First-principles data

optB86b-vdW+U gives ordered Mg₀.₅Zn₀.₅O [P-3m1] an average electron effective mass of 0.33 m₀. DFT (PBEsol) predicts that Na₃As [P6₃/mmc] has a volume of 24.8 Å3/atom. In experiments on it, the volume is 25.17 Å³/atom (diffraction). DFT (PBEsol) predicts that SnCSi [Cm] has a volume of 16.6 Å3/atom. DFT (PBE) predicts that Cd₃F₂Br₂Cl₂ [Fmmm] (+1% uniaxial strain along [001]) has an average electron effective mass of 0.31 m₀. DFT (PBE) gives pre-perovskite PbTiO₃ (+2% uniaxial strain along [110]) an average electron effective mass of 1.09 m₀. DFT (PBE) predicts that magnesite (MgCO₃) (+2.4% uniaxial strain along [11-20]) has a lattice parameter along the a axis of 4.692 angstrom, a unit cell dimension c of 15.08 angstrom, a calculated density of 2.879 g/cm³, an average distance from each atom to its closest neighbor of 1.463 angstrom, a shortest Mg–neighbor distance in the first coordination shell of 2.118 angstrom and a distance from Mg to its farthest first-shell neighbor of 2.164 angstrom. Measurements on unstrained MgCO3 (R-3c) find a = 4.634, c = 15.019 Å. Measurements on unstrained MgCO3 (magnesite, R-3c) find a density of 2.96 g/cm³ (specific gravity). PBE0@PBE predicts that Sr2YTaF12 [C222] has a theoretical electronic band gap of 7.94 eV. PET-OMat-S (machine-learned potential) gives Co₂Ni₂GeSi₃ [Pm] (+2.4% biaxial strain in the (001) plane) a volume of 12.6 Å3/atom. DFT (PBE) gives Nb2Mo2CN3 [P2/m] (+2% uniaxial strain along [010]) a distance from C to its farthest first-shell neighbor of 2.198 angstrom and an average transverse strain of -0.474 %. SevenNet-0 (machine-learned potential) gives FePt₂Ni [P4/mmm] (+2% uniaxial strain along [001]) a volume of 13.6 Å3/atom. PET-MAD-S 1.6 (machine-learned potential) gives a two-dimensional (2D) nanosheet of MoReS₂Se₂ (+0.75% biaxial strain in its plane) a total energy per atom referenced to zero strain of 1.201 meV per atom and an average in-plane stress σ2D (+ tensile, − compressive) of 0.834 N/m. rev-vdW-DF2 predicts that WReTe₄ [P-6m2] (at 4 GPa) has a N(E) within ~0.2 eV of EF of 0.647 states/eV per atom. PW91 gives Mn₂Cu₃ [C2/m] a magnetic moment of 1.27 Bohr magnetons per atom. DFT (PBEsol) predicts that CoAg2Al3 [P3m1] (spins ferromagnetic) has a volume of 15.0 Å3/atom. PET-MAD-S 1.6+D3(BJ) (machine-learned potential) gives Hf₂ZrS₂Se₄ [Cm] (at 4 GPa) a volume of 22.1 Å3/atom. GW (G0W0 from PBE) predicts that WO3 [Pm-3m] (+3% uniaxial strain along [111], other dimensions held) has a theoretical minimum vertical band gap of 1.841 eV. In experiments on unstrained WO3 (P21/c), the smallest direct gap is 3.5 eV (direct optical gap, photoelectrochemical). rev-vdW-DF2 predicts that Sn2Ga2O5 [P-3m1] (on the lattice of Ge2Ga2O5) has an average distance from each atom to its closest neighbor of 2.157 angstrom and a mean distance d_avg of the 6 nearest atoms from the Sn site of 2.453 angstrom. CHGNet 0.3.0 (machine-learned potential) predicts that a two-dimensional (2D) nanosheet of ZrNCl (+1.2% biaxial strain in its plane) (remark: without LO-TO splitting) has an ω_max(Γ) of 458 cm^-1. GFN1-xTB (tight binding) predicts that CuPt-ordered InAlP2 [R3m] (+0.75% uniaxial strain along [11-20]) has a total energy per atom referenced to zero strain of 0.326 meV per atom and a σ_uniaxial (tensile > 0) of 0.588 GPa. DFT (PBE) predicts that Li2HfWO6 [R3] (-4.5% uniaxial strain along [0001], other dimensions held) has an average distance from each atom to its closest neighbor of 1.944 angstrom, a shortest Li–neighbor distance in the first coordination shell of 1.969 angstrom and a distance from Li to its farthest first-shell neighbor of 2.232 angstrom. GLLB-SC predicts that ZrCl₄ [P2/c] (remark: doubtful) has an average electron effective mass of 2.87 m₀. DFT (PBE) predicts that ZrWAlC [P-6m2] (at 8 GPa) has a N(E) within ~0.2 eV of EF of 0.557 states/eV per atom. DFT (PBE) gives PbCO₄ [I4₁md] a volume of 16.3 Å3/atom. SevenNet-l3i5 (machine-learned potential) predicts that HfVNiSi₂ [I-4m2] has a ΔEf of -0.60 eV atom⁻¹. SevenNet-l3i5 (machine-learned potential) predicts that Fe2Co2Ni [R3m] has a volume of 11.2 Å3/atom. HSE06@PBE gives Zn3HgTe4 [P-43m] (at 2 GPa) a theoretical electronic band gap of 1.71 eV. PBE+D3(BJ) predicts that ordered W₀.₇₅Mo₀.₂₅S₂ [P-6m2] (+0.5% uniaxial strain along [1-100]) has an average transverse strain of -0.084 %. DFT (PBE) predicts that Fe₇Co [C2/m] (-1.5% uniaxial strain along [001]) has a theoretical electronic band gap of 0.00 eV. DFT (r2SCAN) predicts that PdNiB [Pmn2₁] has a N(E) within ~0.2 eV of EF of 0.318 states/eV per atom. DFT (PBE) predicts that cubic GaAs has a calculated density of 5.053 g/cm³, an average distance from each atom to its closest neighbor of 2.490 angstrom, a lattice parameter along the a axis of 5.750 angstrom and a mean distance d_avg of the 4 nearest atoms from the As site of 2.490 angstrom. Experiment gives it a density of 5.316 g/cm³ (zincblende, 300 K) and a = 5.65 Å (zincblende, 298 K). PET-OMat-S+D3(BJ) (machine-learned potential) predicts that Bi2Sb2S3Se3 [R3m] (at 4 GPa) has a volume of 23.9 Å3/atom. DFT-LDA gives ordered GaP₀.₇₅Sb₀.₂₅ [Amm2] a polycrystalline shear modulus in the Voigt-Reuss-Hill approximation of 46.29 GPa, a Young's modulus (Voigt–Reuss–Hill average) of 115.4 GPa, a Poisson's ratio (Hill) of 0.247, a HV (empirical estimate) of 6.990 GPa and a polycrystalline longitudinal sound velocity of 5.412 km/s.